Zn4CO in P1 was studied in DFT (r2SCAN), where its V/N equals 13.8 Å³ per atom.
CuNiCoSnS4 in I-4 was studied in r2SCAN+rVV10, where its V/N equals 18.9 Å³ per atom.
KCN in Cc was studied in DFT (r2SCAN), where its V/N equals 22.5 Å³ per atom.
Y2RuO6 in P2/c was studied in DFT (r2SCAN), where its V/N equals 12.3 Å³ per atom.
Sr2Cu2IrO5 in C2/c was studied in DFT (r2SCAN), where its V/N equals 12.9 Å³ per atom.
Sr2ScO3Cl in C2/m was studied in r2SCAN+rVV10, where its V/N equals 16.6 Å³ per atom.
Within r2SCAN+rVV10, Nb2VS4 in Pmmn is found to have a V/N of 17.1 Å³ per atom.
Within r2SCAN+U+rVV10, MnB2O4 in Pbcn is found to have a V/N of 10.0 Å³ per atom.
Within r2SCAN+rVV10, Mg3Be4As4Se in R-3m is found to have a V/N of 16.5 Å³ per atom.
LiFeAlTe4 in Pc was studied in DFT (r2SCAN), where its V/N equals 30.1 Å³ per atom.
Cu3Sn2O5 in Cmc2_1 was studied in r2SCAN+rVV10, where its V/N equals 11.6 Å³ per atom.
Within r2SCAN+U, Ni2CoMoO6 in Pna2_1 is found to have a V/N of 10.8 Å³ per atom.
Within DFT (r2SCAN), CrNi2Ga2 in Cmmm is found to have a V/N of 12.3 Å³ per atom.
Within r2SCAN+rVV10, Cd4AsSe2I in I-42m is found to have a V/N of 30.5 Å³ per atom.
Within DFT (r2SCAN), Cu2Al2O5 in C2/m is found to have a V/N of 9.9 Å³ per atom.
In experiments on Co2P (Pnma), the volume is 10.92 Å³/atom (diffraction). Within DFT (r2SCAN), Co2P in Fm-3m is found to have a V/N of 11.1 Å³ per atom.